Simulation summary

Within r²SCAN+D3(BJ), Sr3Al2As4 (C2/c, no. 15) (at 1.5 GPa) is found to have a cell volume per atom of 25.8 Å3/atom. Within optB86b-vdW, WRu2In (P4/mmm) is found to have a formation enthalpy of 0.04 eV/atom. Within r²SCAN+SOC, RbLi2F3 (Immm) is found to have a cell volume per atom of 12.1 Å3/atom. InAl3P2Sb2 (R3m) was studied in PBEsol, where its v_t (polycrystal) equals 2.828 km s⁻¹ and its θ_D from the mean sound velocity equals 316.9 K. Within r2SCAN, hcp Au (P63/mmc) (+0.5% uniaxial strain along [11-20]) (remark: doubtful: the k-mesh, or the interpolation on it, may be too coarse) is found to have a unit-cell edge length c of 4.866 angstrom and a mean lateral strain ε_lat of -0.177 %. Experimentally, unstrained Au (P63/mmc) has a = 2.9, c = 4.88 Å (diffraction). cubic In2Ge2O7 was studied in r2SCAN, where its softest optical mode frequency at q = 0 (negative if unstable) equals 52.29 cm-1. Within r2SCAN, alpha-ZnP2 (-1.5% uniaxial strain along [001]) is found to have a mean lateral strain ε_lat of 0.413 %. NbMoSi2 (Imm2, no. 44) was studied in PET-OMat-S (machine-learned potential) (remark: without LO-TO splitting), where its highest-frequency Γ mode without LO–TO splitting equals 399 cm-1. La3PSeS (C2, no. 5) was studied in r²SCAN+D4, where its electronic DOS in a window of about ±0.4 eV centered on the Fermi energy equals 0.453 states/eV per atom and its ΔH_mix relative to La3PSe2 (Immm) and La3PS2 (Immm) equals 4.974 meV per atom. Within PBEsol, LaCuP2 (I-4m2, no. 119) is found to have a θ_D from the mean sound velocity of 423.3 K. FePt3 (I4/mmm, no. 139) was studied in PBEsol, where its cell volume per atom equals 14.3 Å3/atom. As measured, FePt3 (Pm-3m) has a volume of 14.42 Å³/atom (diffraction). Within r²SCAN+D4, Ga2AlN2P (Imm2, no. 44) (+0.5% biaxial strain in the (100) plane) is found to have a cell volume per atom of 13.7 Å3/atom. Within PBEsol, Zr2RuVN4 (P3m1, no. 156) (on the lattice of Zr2NbVN4) is found to have an electronic DOS in a window of about ±0.2 eV centered on the Fermi energy of 0.529 states/eV per atom. Within r²SCAN+D3(BJ), BaO3 (Aea2, no. 41) (at 5 GPa) is found to have a calculated energy band gap of 3.33 eV. chalcopyrite ZnGeSb2 was studied in PET-OMAD-S (machine-learned potential), where its formation enthalpy equals 0.02 eV/atom. Within r2SCAN, Pt3Cd (Pm-3m) (on the lattice of Pt3In) is found to have a softest optical mode frequency at q = 0 (negative if unstable) of 108.8 cm-1.